DFT results

A free-standing 2D crystal of monoclinic HfZrS$_2$Se$_2$ (Cm, No. 8) (2L) was studied in r²SCAN, where its harmonic average of the effective mass of holes over crystal directions equals 0.232 m0.
orthorhombic Ba$_8$Bi$_2$AsP (Amm2, No. 38) was studied in GGA-PBE, where its average distance d$_{avg}$ from P to the 9 nearest atoms equals 3.613 angstrom.
The (010) surface of In2GaAlP4 (Cm) (10.0 Å film) was studied in GGA-PBEsol, where its nearest-neighbor distance averaged over all atoms equals 2.387 angstrom, its geometric slab thickness excluding atomic radii equals 8.637 angstrom and its min. internuclear distance equals 2.302 angstrom.
Within r²SCAN, a neutral Ta vacancy (site 1 of 2) in Ta2WMoC4 (Amm2) (24-atom cell, from the pure elements) is found to have a ΔE$_f$ of 4.83 eV.
Within HSEsol, a (10-10)-oriented surface of wurtzite InN (P6$_3$mc, No. 186) (thickness t = 12.4 Å) is found to have a calculated minimum direct band gap of 0.853 eV. Experiment gives bulk InN (P63mc) a band gap of 0.7 eV (300 K, direct).
Within r²SCAN, hexagonal Ni$_3$Sn (P6$_3$/mmc, No. 194) is found to have a DOS near E$_F$ (about ±0.4 eV) of 0.719 states/eV per atom.
A (0 1 0)-oriented surface of orthorhombic TiVO$_4$ (Cmmm, No. 65) (thickness t = 6.6 Å) was studied in MACE-MPA-0 (machine-learned potential), where its surface energy γ equals 0.32 J/m2.
The neutral Zn vacancy in trigonal CuZnO$_2$ (P3m1, No. 156) (36-atom supercell, referenced to the pure elements) was studied in GGA-PBEsol, where its ΔE$_f$ equals 4.17 eV.
Within r2SCAN+D3(BJ), a free-standing 2D crystal of β-GaS (1-layer-thick film) is found to have an ionization potential (IP) of 6.52 eV. Experiment gives GaS (P63/mmc) an ionisation energy of 6.5 eV.
A (1 1 0)-oriented surface of Heusler-type Mn$_3$Si (thickness t = 5.9 Å) was studied in GGA-PBEsol (remark: doubtful), where its nearest-neighbor distance averaged over all atoms equals 2.380 angstrom, its geometric slab thickness excluding atomic radii equals 4.110 angstrom and its min. internuclear distance equals 2.367 angstrom.
A (10-10)-oriented surface of wurtzite CdTe (thickness t = 11.9 Å) was studied in GGA-PBEsol, where its ionization potential (IP) equals 5.28 eV. When CdTe (F-43m) is measured, the ionisation energy is 5.7 eV.
A free-standing 2D crystal of PbSe was studied in r²SCAN, where its calculated energy band gap equals 1.57 eV.
Within GGA-PBE, trigonal Si$_2$CGe (P3m1, No. 156) is found to have a DOS near E$_F$ (about ±0.2 eV) of 0.130 states/eV per atom.
A (1 0 0)-oriented surface of orthorhombic IrPdSi$_2$ (Pmn2$_1$, No. 31) (thickness t = 5.2 Å) was studied in GGA-PBE, where its E$_{vac}$ − E$_F$ equals 4.84 eV.
zinc-blende GaN was studied in GGA-PBEsol, where its volume per atom equals 11.4 Å³ per atom. Experiment gives GaN (P63mc) a volume of 11.52 Å³/atom (diffraction).
A (1 1 1)-oriented surface of vacancy-ordered double perovskite Rb$_2$TiCl$_6$ (Fm-3m, No. 225) (thickness t = 5.7 Å) was studied in LDA, where its ionization potential (IP) equals 6.95 eV.
A neutral Sb-on-Te antisite defect (site 5 of 6) in a sheet of BiSb$_3$Te$_6$ (cell size N$_{atoms}$ = 20) was studied in LDA, where its vertical height h between the lowest and highest atoms equals 7.433 angstrom, its mean radial displacement of the defect's first coordination shell (positive outward) equals -0.101 angstrom and its maximum displacement of a host atom from its unrelaxed position equals 0.111 angstrom.
Cd4Mg3HgS4Se4 (P3m1) was studied in GGA-PBEsol, where its harmonic average of the effective mass of holes over crystal directions equals 0.355 m0 and its mixing enthalpy with respect to P3m1 CdMgSSe and P3m1 CdHgSSe equals 1.167 meV/atom.
Within GGA-PBEsol, a (0 0 1)-oriented surface of tetragonal WNbSi$_4$ (I4$_1$/amd, No. 141) (thickness t = 4.0 Å) is found to have a nearest-neighbor distance averaged over all atoms of 2.488 angstrom, a geometric slab thickness excluding atomic radii of 2.438 angstrom and a min. internuclear distance of 2.438 angstrom.
monoclinic WMoO$_4$ (Cm, No. 8) was studied in PBE+D3(BJ), where its static k value equals 11.0.
Within GGA-PBE, a (10-10)-oriented surface of hexagonal close-packed Os (thickness t = 14.2 Å) (remark: doubtful: it includes the strain energy of another functional's geometry) is found to have a surface energy γ of 3.46 J/m2.
CsNbO3 (Pm-3m) was studied in LDA, where its v$_L$ (polycrystal) equals 7.393 km s⁻¹, its aggregate shear-wave velocity V$_S$ equals 4.362 km s⁻¹ and its elastic-constant Debye temperature T$_D$ equals 604.4 K.
Within revPBE, a (0 0 1)-oriented surface of beta-Co (thickness t = 5.2 Å) is found to have an E$_{vac}$ − E$_F$ of 4.26 eV. Experiment gives Co (fcc, Fm-3m) a work function of 5 eV.
Within GGA-PBEsol, a neutral K vacancy in KAlF4 (P4/mbm) (24-atom cell, from the pure elements) is found to have a ΔE$_f$ of 6.52 eV.